Computed values

According to PBEsol, Ga<sub>2</sub>AlAs<sub>3</sub> (100) (Imm2) (thickness t = 10.1 Å) has an electron affinity of 4.39 eV.
At the HSE06@PBE level, ordered Mg<sub>0.5</sub>Cd<sub>0.5</sub>Te (11-20) (R3m) (thickness t = 9.2 Å) shows an electron affinity of 3.41 eV.
At the LDA level, the (11-20) surface of 2H-SiC (P63mc) (4.6 Å film, hydrogen-capped) shows an electron affinity of 2.12 eV.
At the PBE level, the (010) surface of ZrTiN2O (Cc) (5.4 Å film) shows an electron affinity of 3.85 eV.
At the vdW-DF level, ilmenite LiNbO<sub>3</sub> (0001) (thickness t = 9.2 Å) shows an electron affinity of 2.75 eV. Measurements on LiNbO3 (R3c) find an electron affinity of 1.5 eV.
At the LAK level, GaAl<sub>2</sub>PAs<sub>2</sub> (100) (Imm2) (thickness t = 8.0 Å) shows an electron affinity of 3.96 eV.
According to PBE, In<sub>3</sub>AlGaAs<sub>5</sub> (010) (Cm) (thickness t = 4.2 Å) has an electron affinity of 3.59 eV.
At the PBE level, a CsTlI2(10-10) slab (P-3m1) (4.5 Å thick layer) shows an electron affinity of 2.63 eV.
According to PBE+D3(BJ), a 2D sheet of ordered WSe<sub>1.5</sub>Te<sub>0.5</sub> (C2/m) (layer count 2) has an electron affinity of 3.42 eV.
At the LDA level, ordered AlP<sub>0.2</sub>As<sub>0.8</sub> (100) (I-4) (thickness t = 13.4 Å) shows an electron affinity of 4.48 eV.
According to r²SCAN, In<sub>2</sub>AlP<sub>2</sub>As (100) (Imm2) (thickness t = 8.3 Å) (remark: doubtful: the k-points may have missed a band edge, or a crossing of bands) has an electron affinity of 3.83 eV.
According to LDA, a thin (10-10)-oriented layer of GaAs (thickness ≈ 10 Å, P substituted for the outermost As) has an electron affinity of 4.40 eV.
At the HSE06 level, BeZn<sub>2</sub>SSe<sub>2</sub> (11-20) (P3m1) (thickness t = 9.5 Å) shows an electron affinity of 3.07 eV.
At the vdW-DF-cx level, AuPS<sub>4</sub> (100) (I-4) (thickness t = 6.6 Å) shows an electron affinity of 5.19 eV.
At the HSE06@PBE level, wurtzite InP (10-10) (P6<sub>3</sub>mc) (thickness t = 10.9 Å) shows an electron affinity of 4.01 eV. Experiment gives InP (zincblende, F-43m) an electron affinity of 4.35 eV (300 K).
According to HSE06@PBE, a 2D sheet of 3R-MoSe<sub>2</sub> (R3m) (1-layer) has an electron affinity of 3.33 eV.
According to LDA, a 2D form of BiInI2Br4 (P1) (thickness of 2 layers) has an electron affinity of 4.61 eV.
According to PBE, a 2D sheet of ordered Hf<sub>0.5</sub>Zr<sub>0.5</sub>Se<sub>3</sub> (remark: doubtful) has an electron affinity of 4.90 eV.
At the HSE06@PBE level, a 2D sheet of ordered GeS<sub>0.5</sub>Se<sub>0.5</sub> (P2<sub>1</sub>/m) (layer count 2) shows an electron affinity of 3.35 eV.
According to PBE+D3(BJ), a sheet of MoSeTe (P-3m1) (3 layers) (remark: doubtful) has an electron affinity of 4.40 eV.
At the PBE+D3(BJ) level, GaAlO<sub>3</sub> (0001) (R-3) (thickness t = 8.8 Å) shows an electron affinity of 3.08 eV.
According to PBE, Cu<sub>2</sub>O (111) (Pn-3m) (thickness t = 12.5 Å) has an electron affinity of 4.35 eV. In experiments on Cu2O (cuprite, Pn-3m), the electron affinity is 3.1 eV (300 K, approximate value).
According to PBEsol, α-LiGaO<sub>2</sub> (11-20) (thickness t = 5.8 Å) has an electron affinity of 3.49 eV.
According to HSE06@PBE, a 2D sheet of ε-InSe (layer count 3) has an electron affinity of 4.50 eV. As measured, InSe (layered, R3m) has an electron affinity of 4.45 eV (few layers).